Computed values

Within MACE-MPA-0 (machine-learned potential), Cu$_3$SrBaO$_5$ (Amm2, #38) (-3% equibiaxial strain in (001), other strain components zero) (remark: without LO-TO splitting) is found to have a highest phonon wavenumber at q = 0 (without LO–TO splitting) of 566 cm^-1.

SnCs$_2$Cl$_4$I$_2$ (I4/mmm, #139) was studied in DFT (PBEsol) (remark: doubtful), where its low-frequency dielectric constant equals 8.2.

Within optB88-vdW, OsSi$_4$P$_4$ (P1, #1) (remark: doubtful: it includes the strain energy of another functional's geometry) is found to have a formation energy of -0.32 eV/atom.

AlZn$_2$Ba (R$\bar{3}$m, #166) was studied in r2SCAN meta-GGA, where its (ρλ)_ab equals 11.44 10⁻¹⁶ Ω m² and its product of resistivity and electron mean free path along the c direction equals 24.70 10⁻¹⁶ Ω m².

Within BEEF-vdW, MnBeGeSiAs4 (I-4) is found to have a net spin moment of 0.62 μB per atom.

Ga$_4$In$_3$PAs$_6$ (Cm, #8) was studied in HISS, where its calculated band-gap energy equals 1.38 eV.

Within DD-RSH-CAM, Sr2SnO4 (Cmce) is found to have a calculated direct gap E$_g$,dir of 6.438 eV. Measurements on it find an optical gap of 4.6 eV (roughly, at an unstated temperature, by optical absorption).

SnInF$_5$ (Immm, #71) (ε$_{biax}$ = +0.75% in the (001) plane) was studied in BEEF-vdW, where its mean atomic volume equals 22.4 Å^3/atom.

Within HSE06 hybrid DFT, RuWTa$_2$ (Fm$\bar{3}$m, #225) is found to have a mean atomic volume of 16.2 Å^3/atom.

PtPdB$_2$ (I$\bar{4}$m2, #119) (P = 4.5 GPa) was studied in PET-MAD-S 1.6 (machine-learned potential), where its frequency of the lowest Γ-point optical mode (negative values denote imaginary frequencies) equals 125.1 cm^-1.

Within DFT (PBEsol), A15 SnMo$_3$ (Pm$\bar{3}$n, #223) is found to have a K$_0$ of 236 GPa.

BeZn2CdSeTe3 (Pm) (at 8 GPa) was studied in HSE06 hybrid DFT, where its mean atomic volume equals 24.1 Å^3/atom.

Within SG4, MgGeN$_2$ (I$\bar{4}$2d, #122) is found to have a frequency of the lowest Γ-point optical mode (negative values denote imaginary frequencies) of 248.8 cm^-1, a mean clamped-ion dielectric constant of 5.137, an orientationally averaged refractive index in the long-wavelength limit of 2.267 and an optical birefringence (extraordinary minus ordinary) of 0.092.

Within DFT (PBEsol), ThLi$_2$Rb$_2$O$_4$ (C2/m, #12) (ε$_{biax}$ = +0.75% in the (010) plane) is found to have an energy relative to the unstrained structure of 0.683 meV atom⁻¹ and an average in-plane normal stress (+ tensile, − compressive) of 0.905 GPa.

CsCN (Pmmn) was studied in HSE06 hybrid DFT, where its calculated band-gap energy equals 6.48 eV.

SnS (P3m1, #156) was studied in RPA@r2SCAN, where its formation energy equals -0.48 eV/atom. Experimentally, SnS (Pnma) has a formation enthalpy of -100 kJ/mol, or -0.518 eV/atom (298 K).

Within SevenNet-0 (machine-learned potential), NbWPd2 (Pmmm) is found to have a frequency of the lowest Γ-point optical mode (negative values denote imaginary frequencies) of 34.67 cm^-1.

GePb$_2$Te$_3$ (P$\bar{3}$m1, #164) (P = 4 GPa) was studied in CAM-B3LYP, where its calculated band-gap energy equals 3.08 eV.

PbSnTe2 (R3m) (-2.4% uniaxial strain along [1-100]) was studied in optB88-vdW, where its energy relative to the unstrained structure equals 2.236 meV atom⁻¹ and its σ (uniaxial, tension positive) equals -0.835 GPa.

γ-CuTi-type TiAg was studied in DFT (PBEsol), where its formation energy equals -0.08 eV/atom. When it is measured, the formation enthalpy is -3.199 kJ/mol (powder, direct synthesis calorimetry).

Within HSE06 hybrid DFT, Nb6RuSn (Pm-3) is found to have a formation energy of -0.25 eV/atom.

MoV (P4/nmm, #129) was studied in optPBE-vdW, where its mean atomic volume equals 14.6 Å^3/atom.

CaPdTe (I41md) was studied in PET-OMAD-S (machine-learned potential), where its mean atomic volume equals 24.5 Å^3/atom.

InCu$_5$F$_8$ (I$\bar{4}$, #82) was studied in HSE06 hybrid DFT, where its formation energy equals -1.51 eV/atom.

IrCu$_2$ (Cmcm, #63) was studied in MACE-MPA-0 (machine-learned potential), where its VRH shear modulus G equals 52.14 GPa, its polycrystalline Young's modulus (Hill) equals 142.4 GPa, its polycrystalline Poisson's ratio ν (Hill average) equals 0.366, its longitudinal sound speed in the polycrystalline material equals 4.244 km/s, its transverse elastic wave velocity in the polycrystal equals 1.952 km/s and its Θ$_D$ (elastic) equals 279.1 K.

Within DFT (PBEsol), ordered ZnSe$_{0.5}$Te$_{0.5}$ (P3m1, #156) is found to have a K$_0$ of 56 GPa.

Within MACE-MPA-0 (machine-learned potential), Cd$_2$SnSiBi$_4$ (I$\bar{4}$, #82) is found to have a mean atomic volume of 36.9 Å^3/atom.

Within DFT-LDA, Al$_2$In$_2$NSb$_3$ (P3m1, #156) is found to have a DOS near E$_F$ (about ±0.2 eV) of 0.161 states/eV per atom.

Within HSE06 hybrid DFT, BGa3P3Sb (P3m1) (remark: doubtful: it includes the strain energy of another functional's geometry) is found to have a formation energy of -0.10 eV/atom.

InYGe$_2$O$_7$ (C2, #5) (ε$_{biax}$ = +1% in the (001) plane) was studied in DFT (PBEsol), where its frequency of the lowest Γ-point optical mode (negative values denote imaginary frequencies) equals 86.44 cm^-1, its mean clamped-ion dielectric constant equals 3.780 and its orientationally averaged refractive index in the long-wavelength limit equals 1.944.

ZnPtNiLa$_2$ (Cm, #8) was studied in HSEsol, where its mean atomic volume equals 21.1 Å^3/atom.

Within MGGAC, Na2TiCl6 (P-3m1) is found to have a m$_h$* (harmonic average over directions) of 1.770 m_0.